Crystal & Symmetry & System & Method & Theoretical lowest direct bandgap [eV] & expt. \\
\hline
SrClI & F-43m & - & GW (G0W0@PBE) & 6.322 & - \\
trigonal InAl5N6 & P3m1, trigonal & (0001)-plane biaxial strain: -2.4% & mBJ & 2.083 & - \\
tetragonal ordered Hf0.5Zr0.5O2 & I4_1/a, tetragonal & +1.5% strain along the [001] axis, no transverse cell relaxation & r2SCAN & 4.948 & - \\
tetragonal rutile SnO2 & - & (001)-plane biaxial strain: +2% & HSE06@PBE & 2.525 & unstrained SnO2 (P42/mnm): band gap = 3.6 eV (bulk) \\
rhombohedral InSbSe3 & R3m, rhombohedral & - & HSEsol & 0.883 & InSbSe3 (Pnma): band gap = 0.92 eV (optical measurement) \\
tetragonal ordered Cd0.2Zn0.8Te & I-4m2, tetragonal & - & B3LYP & 1.923 & - \\
Sc2AsN & Cm & - & revTPSS & 1.157 & - \\
tetragonal Al4SbAs2P & P-42m, tetragonal & lattice parameters set to Ga4SbAs2P values & LDA & 0.615 & - \\